Computed values

Formula	Symmetry	Case	Theory	Remark	Result	measured
Ge3Si5	Pmm2	+2% biaxial strain in the (001) plane	PET-OMat-S (machine-learned potential)	-	volume 22 Å3/atom	-
CuO4Rh2	Fd-3m, cubic	-	MACE-MPA-0 (machine-learned potential)	-	volume 11 Å3/atom	CuO4Rh2 (I41/amd): volume = 10.76 Å³/atom (295 K, diffraction)
zinc blende GeSn	-	(001) biaxial strain, ε = +1.5%	PET-OMAD-S (machine-learned potential)	-	volume 29 Å3/atom	-
fluorite-type nickel disilicide	-	(111) biaxial strain, ε = -1%	WC	-	D(E) averaged from about 0.2 eV below to about 0.2 eV above E_F 0.303 states/eV per atom; average Fermi velocity 6.568 10⁵ m/s	-
CNNbV	P4/mmm, tetragonal	(001) biaxial strain, ε = -2.4%	DFT-PBEsol	-	calculated VBM–CBM gap 0.0 eV	-
rock salt strontium selenide	-	-	MACE-MPA-0 (machine-learned potential)	without LO-TO splitting	maximum zone-center phonon frequency (no LO-TO splitting) 128 cm⁻¹	zone-centre TO phonon = 141 cm⁻¹
AlCoRu	Cmcm, orthorhombic	-	DFT-PBE	-	D(E) averaged from about 0.2 eV below to about 0.2 eV above E_F 0.804 states/eV per atom; electron spin polarization in an energy window around E_F -16.61 %; maximum local spin moment 1.683 μ_B	-
grattarolaite (Fe3O7P)	-	-	DFT (r2SCAN)	not the ground state	volume 12 Å3/atom	volume = 11.54 Å³/atom (diffraction)